{"formula": "Y3Sc7", "case": "(100) film, about 8 Å thick ({110} on the underlying cubic axes), with Ti for the outermost Sc", "xc": "DFT (PBEsol)", "average distance from each atom to its closest neighbor [Å]": 3.076, "geometric thickness (center to center of the outermost atoms) [Å]": 6.540, "substituent–host NN distance in the slab [Å]": 2.871}
{"formula": "Ruddlesden-Popper Sr2SnO4", "sg": "I4/mmm", "experimental value": "Sr2SnO4 (Cmce): optical gap = 4.6 eV (roughly, at an unstated temperature, by optical absorption)", "xc": "HSE12", "calculated band gap Eg [eV]": 5.02}